compound; symmetry; system; functional; remark; result; observed
BaCaAuP; F-43m; -; PBEsol; without LO-TO splitting; highest-frequency Γ mode without LO–TO splitting 157 cm^-1; -
CdAt₂; I4̄2d, no. 122; -; PBEsol; -; elastic Debye temperature θD 81.10 K; -
KRb₃S₂; P4̄m2, no. 115; -; PET-OMat-S (machine-learned potential); -; "Hill shear modulus 7.14 GPa; Hill Young's modulus EH 18.67 GPa; C11 25.21 GPa; C12 13.83 GPa; C13 9.32 GPa; C33 29.74 GPa"; -
TiSi₃C₄; P3m1, no. 156; -; PET-OMAD-S (machine-learned potential); without LO-TO splitting; highest-frequency Γ mode without LO–TO splitting 855 cm^-1; -
coesite (SiO2); C2/c; +1.2% biaxial strain in the (100) plane; PBEsol; without LO-TO splitting; highest-frequency Γ mode without LO–TO splitting 1171 cm^-1; unstrained SiO2 (P42/mnm): highest zone-centre phonon 966.2 cm⁻¹ (Raman)
YZr4O9; P1; at 2.5 GPa; MS-PBEl; -; mean density of states in a window of roughly ±0.4 eV centred on EF 0.283 states/eV per atom; -
NiPd₃Si₂; P4̄m2, no. 115; -; r²SCAN; -; "directionally averaged bare plasma frequency 6.405 eV; ħω_p,ab 6.846 eV; c-axis Drude plasma frequency 5.418 eV; direction-averaged ρλ 9.346 10⁻¹⁶ Ω m²; in-plane ρλ product 7.811 10⁻¹⁶ Ω m²; c-axis resistivity–mean free path product 15.40 10⁻¹⁶ Ω m²"; -
NbGe2; I4/mmm; -; SCAN; -; formation energy from the elements -0.35 eV/atom; NbGe2 (P6222): formation enthalpy -20.8 kcal/mol (298 K)
CdNaPO₄; I4̄, no. 82; -; GW (G0W0 from r2SCAN); -; calculated direct gap Eg,dir 6.607 eV; -
Ir₆WZr; P6̄m2, no. 187; keeping the TaWIr₆ lattice; HSE06; -; mean density of states in a window of roughly ±0.2 eV centred on EF 0.284 states/eV per atom; -
SrSiN₂; I4̄2d, no. 122; -; PBEsol; -; volume per atom 13.1 A^3/atom; SrSiN2 (P21/c): volume 13.81 Å³/atom (diffraction)
WNi6Zn; P4/mmm; -; r2SCAN+rVV10; -; mean density of states in a window of roughly ±0.2 eV centred on EF 0.242 states/eV per atom; -
Zr2Ti2PbGa; I4mm; -; HSE06; -; net spin moment 0.41 μB/atom; -
rhombohedral Sb; R-3m; +0.5% biaxial strain in the (11-20) plane; HSE06; -; volume per atom 31.4 A^3/atom; unstrained Sb (R-3m): volume 30.14 Å³/atom (diffraction)
Al₄NP₂As; R3m, no. 160; -; r²SCAN; -; calculated direct gap Eg,dir 0.213 eV; -
Al₂NP; Pmm2, no. 25; -; MACE-MPA-0 (machine-learned potential); -; "Hill shear modulus 54.85 GPa; Hill Young's modulus EH 142.1 GPa; VRH Poisson's ratio 0.296; empirical Vickers hardness estimate 8.282 GPa; vL (polycrystal) 8.255 km s⁻¹; vt (polycrystal) 4.446 km s⁻¹"; -
TaCoGe; P4/nmm; +0.75% uniaxial strain along [001]; r²SCAN; -; volume per atom 14.0 A^3/atom; -
Ag2In2TeSe3; C2; -; PBEsol; -; wavenumber of the lowest-lying optical phonon at the Brillouin zone centre (negative if imaginary) 26.63 cm^-1; -
SnAl₂ZnO₆; P3̄m1, no. 164; -; SevenNet-0+D3(BJ) (machine-learned potential); without LO-TO splitting; highest-frequency Γ mode without LO–TO splitting 888 cm^-1; -
Mg₃BaTe₄; Pm3̄m, no. 221; -; LDA; -; volume per atom 30.5 A^3/atom; -
Y₂S₂Te; Immm, no. 71; -; HSE06; -; "unit-cell parameter a 4.190 angstrom; unit-cell edge length b 5.341 angstrom; unit-cell parameter c 13.49 angstrom; ρ_calc 4.066 g cm⁻³; average distance from each atom to its closest neighbor 2.790 angstrom; mean bond length at the S site for 4-fold coordination 2.722 angstrom"; -
BaTiAs2; P63/mmc; -; PBEsol; -; volume per atom 23.6 A^3/atom; -
Ni₆CuNb; Cmmm, no. 65; under biaxial strain of -1% in the (001) plane; r²SCAN; -; "mean density of states in a window of roughly ±0.2 eV centred on EF 0.997 states/eV per atom; E_strain 2.436 meV/atom; average in-plane normal stress (+ tensile, − compressive) -3.619 GPa"; -
GaY₂La; P4/mmm, no. 123; -; r²SCAN; -; "in-plane ρλ product 14.24 10⁻¹⁶ Ω m²; c-axis resistivity–mean free path product 20.56 10⁻¹⁶ Ω m²"; -
Cu2MnSiSe4; I-42m; -; r²SCAN; without LO-TO splitting; highest-frequency Γ mode without LO–TO splitting 400 cm^-1; -
La₆As₂Se₃S; C2, no. 5; -; r2SCAN-L; -; mean density of states in a window of roughly ±0.4 eV centred on EF 0.505 states/eV per atom; -
IrCdRbBr₆; P312, no. 149; -; PBEsol; -; "Hill shear modulus 6.14 GPa; Hill Young's modulus EH 16.24 GPa; C11 32.89 GPa; C12 16.82 GPa; C13 9.70 GPa; C33 14.79 GPa"; -
In₃CuNi₂; Cmmm, no. 65; -; r²SCAN; -; formation energy from the elements -0.18 eV/atom; -
M-type TaLuO₄; C2/c, no. 15; under uniaxial strain of -1.5% in the [001] direction, other dimensions fixed; r2SCAN+rVV10; -; "E_strain 3.181 meV/atom; applied uniaxial stress (σ > 0 for tension) -5.875 GPa"; -
Mg₂HgBeSe₄; R3m, no. 160; -; evGW0@PBEsol; -; calculated direct gap Eg,dir 1.652 eV; -
TiRe2Mo; Fm-3m; -; WC; -; formation energy from the elements -0.31 eV/atom; -
CsCl-type PdMn; -; under biaxial strain of +1.2% in the (001) plane; rev-vdW-DF2; not the ground state; net spin moment 2.21 μB/atom; -